How well do first-principles methods describe ice XI (H2O)?

Density
- calculated, r2SCAN+rVV10: 1.01 g/cm³
- calculated, HSE06+D3: 1 g/cm³
- calculated, HSE06: 0.97 g/cm³
- calculated, PBE+D3(BJ): 1.035 g/cm³
- calculated, r2SCAN+D3(BJ): 1.053 g/cm³
- calculated, optB86b-vdW: 1.01 g/cm³
- calculated, rev-vdW-DF2: 1 g/cm³
- calculated, PBE: 0.97 g/cm³
- calculated, r2SCAN: 0.98 g/cm³
- measured: 0.92 g/cm³ (ice XI (orthorhombic))

Volume
- calculated, HSE06+D3: 9.99 Å³/atom
- calculated, PBE: 10.24 Å³/atom
- calculated, PBE+D3(BJ): 9.634 Å³/atom
- calculated, LDA: 8.383 Å³/atom
- calculated, r2SCAN+rVV10: 9.89 Å³/atom
- calculated, rev-vdW-DF2: 9.713 Å³/atom
- calculated, MACE-MPA-0+D3(BJ) (machine-learned potential): 9.568 Å³/atom
- calculated, r2SCAN: 10.08 Å³/atom
- calculated, r2SCAN+D3(BJ): 9.467 Å³/atom
- calculated, optB86b-vdW: 9.92 Å³/atom
- calculated, HSE06: 10.31 Å³/atom
- calculated, SevenNet-l3i5+D3(BJ) (machine-learned potential): 9.644 Å³/atom
- measured: 10.72 Å³/atom (diffraction)